| Formula | Symmetry | Case | Method | Remark | Result | experiment |
|---|---|---|---|---|---|---|
| tetragonal Ti₂Mn₂AlGa₃ | I4mm | - | DFT (PBEsol) | - | net magnetic moment μ 0.6 μ_B/atom | - |
| tetragonal InGaTe₅ | I-4 | - | hybrid DFT (HSE06) | doubtful: it includes the strain energy of another functional's geometry | energy relative to the composition-weighted average of Ga₂Te₅ and In₂Te₅ in their I4/m forms 4.714 meV per atom | - |
| monoclinic Ta₂CrMn₂Fe | C2/m | - | MACE-MPA-0 (machine-learned potential) | - | ΔE_f -0.2 eV/atom | - |
| rhombohedral ZrTi₃Mo₆Cr₂ | R3m | - | BEEF-vdW | - | ΔE_f 0.0 eV/atom | - |
| monoclinic Nb₆C₂ON₃ | Cm | - | PBEsol+DMFT | - | largest long-lived d-shell local moment in the paramagnetic state 0.082 Bohr magnetons; maximum instantaneous local moment of a d shell 1.633 Bohr magnetons; quasi-particle mass in units of the bare band mass 1.068 | - |
| tetragonal Al₂GeSe | I-42d | - | DFT (PBEsol) | doubtful | static dielectric constant 14 | - |
| tetragonal AgGa₄AlTe₈ | P-42m | - | DFT (PBEsol) | doubtful: the gap is so narrow that the bands may be inverted | m_e* 0.09 m₀ | - |
| In2Ga3P3Te2Se | Pmm2 | - | DFT (PBEsol) | doubtful: the gap is so narrow that the bands may be inverted | hole eff. mass (directional harmonic avg.) 0.421 m₀ | - |
| orthorhombic InVO₄ | Pnc2 | - | r2SCAN+D3(BJ)+SOC | - | mean atomic volume 11 Å3/atom | InVO4 (Cmcm): volume = 13.53 Å³/atom (diffraction) |
| rhombohedral Ag₂SrGeCl₆ | R3 | - | MACE-MPA-0 (machine-learned potential) | - | ΔE_f -1.3 eV/atom | - |
| trigonal SrCaAu₂Zn₂ | P-3m1 | - | DFT (PBEsol) | - | mean atomic volume 23 Å3/atom | - |
| orthorhombic K₃F₂Br | Immm | ε_[100] = +3%, uniaxial | DFT (PBEsol) | - | lowest zone-center optical phonon frequency (negative if imaginary) 45.76 cm-1; mean clamped-ion dielectric constant 2.253; polarization-averaged long-wavelength refractive index 1.501 | - |
| rhombohedral La₂GaSe | R-3m | - | DFT (r2SCAN) | - | theoretical density 5.889 g/cc; nearest-neighbor distance averaged over all atoms 3.104 Å; a 4.251 Å; unit-cell parameter c 23.05 Å; average Ga-site bond length (6 nearest neighbors) 3.143 Å | - |
| tetragonal ordered Sn₀.₅Si₀.₅P | I-42d | using the ZnSiP₂ cell parameters | DFT (r2SCAN) | - | lowest zone-center optical phonon frequency (negative if imaginary) -131.6 cm-1 | - |
| tetragonal HfMgAl₂ | P4/mmm | - | PET-OMat-S (machine-learned potential) | - | B_0 89 GPa | - |
| half-Heusler NbIrGe | - | - | r2SCAN+SOC | - | mean atomic volume 18 Å3/atom | NbIrGe (Pnma): volume = 15.52 Å³/atom (diffraction) |
| orthorhombic Mo₂RhCo | Pmmm | - | DFT (PBEsol) | - | B_0 289 GPa | - |
| tetragonal ZnSnAs₂ | P-4m2 | - | DFT (r2SCAN) | - | mean atomic volume 25 Å3/atom | ZnSnAs2 (I-42d): volume = 25.04 Å³/atom (diffraction) |
| cubic Pd₂AlSn₃ | Pn-3m | - | PET-OMat-S (machine-learned potential) | - | ΔE_f -0.4 eV/atom | - |
| orthorhombic La₂GaSi₂ | Immm | - | DFT (r2SCAN) | - | theoretical density 5.648 g/cc; nearest-neighbor distance averaged over all atoms 2.781 Å; a 4.296 Å; unit cell dimension b 5.928 Å; unit-cell parameter c 9.323 Å; average Ga-site bond length (4 nearest neighbors) 2.779 Å | - |
| rhombohedral Ba₂SiAl | R3m | - | PET-OMAD-S (machine-learned potential) | - | ΔE_f -0.3 eV/atom | - |
| Ti2N | P-31m | - | hybrid DFT (HSE06) | - | theoretical VBM–CBM gap 0.0 eV | - |
| LaLuNb2O8 | I-4 | - | r2SCAN+D3(BJ)-ATM | - | ΔE_f -3.4 eV/atom | - |
| tetragonal Nb₅Ru | P4/mmm | ε_[100] = -0.8%, uniaxial | hybrid DFT (HSE06) | without LO-TO splitting | highest-frequency Γ mode without LO–TO splitting 253 cm-1 | - |
| tetragonal Ag₄CuAu₃As₄ | I-42m | - | MACE-MPA-0 (machine-learned potential) | without LO-TO splitting | highest-frequency Γ mode without LO–TO splitting 160 cm-1 | - |
| rhombohedral FrAtBrCl | R3m | - | DFT (PBEsol) | - | mean clamped-ion dielectric constant 3.877; polarization-averaged long-wavelength refractive index 1.969; birefringence (n_e − n_o) 0.465 | - |
| orthorhombic TiCoNiAl | Pmmm | - | DFT (PBEsol) | - | polycrystalline Poisson's ratio ν (Hill average) 0.325; longitudinal sound velocity v_l (polycrystalline) 6.580 km s⁻¹; isotropic aggregate V_S 3.351 km s⁻¹; elastic-constant Debye temperature T_D 486.0 K | - |
| AlSeI | C2/m | - | MS2 | doubtful: it includes the strain energy of another functional's geometry | ΔE_f -0.9 eV/atom | - |
| orthorhombic Nb₃B₄ | Immm | - | PET-OMAD-S (machine-learned potential) | - | mean atomic volume 10 Å3/atom | volume = 10.97 Å³/atom (diffraction) |
| orthorhombic Al₃PAsSb | C222 | using the Ga₃PAsSb cell parameters | hybrid DFT (HSE06) | - | theoretical VBM–CBM gap 1.5 eV | - |
| Rb2AuCl | Cmcm | +2.4% uniaxial strain along [010], other dimensions held | DFT (r2SCAN) | without LO-TO splitting | highest-frequency Γ mode without LO–TO splitting 137 cm-1 | - |
| rhombohedral BaAg₃Si | R3m | - | PET-MAD-S 1.6 (machine-learned potential) | - | mean atomic volume 24 Å3/atom | - |